First-principles data

Mg$_{4}$TeSe$_{3}$ (Pm$\bar{3}$m) was studied in PET-OMat-S (machine-learned potential), where its volume equals 22.5 Å³ per atom. Within MACE-MPA-0 (machine-learned potential), ZnCu$_{4}$Hf (F$\bar{4}$3m) (remark: without LO-TO splitting) is found to have a top optical phonon of 314 cm⁻¹. ScLiC (F$\bar{4}$3m) (+2% strain along the [111] axis, no transverse cell relaxation) was studied in PBE0, where its calculated band gap equals 2.34 eV. Cd$_{2}$SrAs$_{2}$O$_{8}$ (R$\bar{3}$) was studied in GGA-PBEsol, where its energy of formation equals -1.61 eV per atom. Within GGA-PBEsol, NiZn$_{2}$Si (P6$_{3}$/mmc) is found to have an elastic constant C33 of 235.3 GPa, an elastic constant C44 of 29.22 GPa, a Poisson's ratio (Hill average) of 0.330, a longitudinal speed of sound in a polycrystal of 5.493 km/s, a transverse speed of sound in a polycrystal of 2.764 km/s and an elastic Debye temperature of 392.7 K. HgCdZnAsI$_{3}$ (Pm) was studied in GGA-PBEsol (remark: doubtful), where its mean electronic relative permittivity equals 7.091 and its long-wavelength refractive index (mean over directions) equals 2.663. Within GGA-PBEsol, Al3PSb2 (I-4m2) (at 1.5 GPa) is found to have a volume of 25.5 Å³ per atom. Within GGA-PBEsol, PdV$_{2}$CaO$_{8}$ (P$\bar{3}$) (remark: doubtful: two programs disagree under PBEsol) is found to have a hole mass (harmonic mean over directions) of 3.590 m_e. SnMg$_{2}$GeAs$_{4}$ (I$\bar{4}$) was studied in GGA-PBEsol, where its hole mass (harmonic mean over directions) equals 0.134 m_e, its shear modulus (Hill average) equals 23.04 GPa, its Young's modulus (Hill average) equals 60.47 GPa, its elastic constant C11 equals 76.37 GPa and its elastic constant C12 equals 42.31 GPa. Within r²SCAN+D3(BJ), HgPbBr$_{2}$I$_{2}$ (C2/m) is found to have a density of 6.274 g/cm³, a mean distance to the nearest neighbour of 2.983 Å, a lattice constant a of 15.25 Å, a lattice constant b of 4.300 Å, a lattice constant c of 7.604 Å and a β of the conventional cell of 119.3 °. Zn$_{2}$Pt$_{4}$HfY (P$\bar{6}$m2) was studied in DFT-LDA, where its density of states within about 0.2 eV of the Fermi level equals 0.383 states/eV per atom. Measurements on PtCoO2 (R-3m) find a band gap of 0 eV (delafossite 3R, metallic, no gap). Within GAM, PtCoO2 (R-3m) is found to have a calculated band gap of 0.00 eV. Ga7PBi6 (I-4m2) was studied in MACE-MPA-0 (machine-learned potential), where its shear modulus (Hill average) equals 16.77 GPa, its Young's modulus (Hill average) equals 44.77 GPa, its elastic constant C11 equals 68.56 GPa, its elastic constant C12 equals 26.93 GPa, its elastic constant C13 equals 38.92 GPa and its elastic constant C33 equals 59.73 GPa. Within r²SCAN+rVV10, HfMo2Se5Te (Cm) is found to have a density of states within about 0.2 eV of the Fermi level of 0.215 states/eV per atom. Ca$_{4}$SOF$_{4}$ (C2/m) was studied in r²SCAN (remark: doubtful), where its mean electron mass equals 0.54 electron masses. Within vdW-DF2, HfZrS3Te (Cm) (-0.75% biaxial strain in the (100) plane) is found to have a volume of 27.5 Å³ per atom. CuPd$_{2}$Fe (P4/mmm) (+0.75% [001] uniaxial strain) was studied in PBEsol+SOC, where its density of states within about 0.2 eV of the Fermi level equals 0.711 states/eV per atom, its largest spin moment on one atom equals 3.009 μB and its largest orbital moment on one atom, in size equals 0.073 μB. Within r²SCAN, MgSr$_{2}$S$_{3}$ (P$\bar{3}$m1) is found to have a lattice constant a of 4.078 Å, a lattice constant c of 10.01 Å, a density of 3.407 g/cm³ and a mean distance to the nearest neighbour of 2.850 Å. Au$_{2}$BaBP (I4mm) was studied in GGA-PBEsol, where its calculated band gap equals 0.00 eV. Within PET-OMat-S (machine-learned potential), Zn$_{5}$SeTe$_{4}$ (R3m) is found to have a lowest optical phonon at the zone centre (negative if imaginary) of 28.03 cm⁻¹, a mean lattice thermal conductivity at 300 K of 7.505 W/(m K), a lattice thermal conductivity across the c axis at 300 K of 7.914 W/(m K) and a mean lattice thermal conductivity at 300 K with a single isotope of each element of 7.700 W/(m K). titanium (Ti) (P6/mmm) (-2.4% [1$\bar{1}$00] uniaxial strain) was studied in rSCAN (remark: doubtful: the average over energy may be far from the value at the Fermi level itself, and can even change the other way), where its density of states within about 0.2 eV of the Fermi level equals 0.833 states/eV per atom. Within r²SCAN, In4BP4Sb (R3m) (at 3 GPa) is found to have a lowest optical phonon at the zone centre (negative if imaginary) of 21.52 cm⁻¹. Sr2ScPO6 (Fm-3m) was studied in MACE-MPA-0 (machine-learned potential), where its lowest optical phonon at the zone centre (negative if imaginary) equals 128.6 cm⁻¹. Within GFN1-xTB (tight binding), Al$_{3}$Ga$_{2}$As$_{5}$ (Cm) is found to have an elastic Debye temperature of 302.3 K.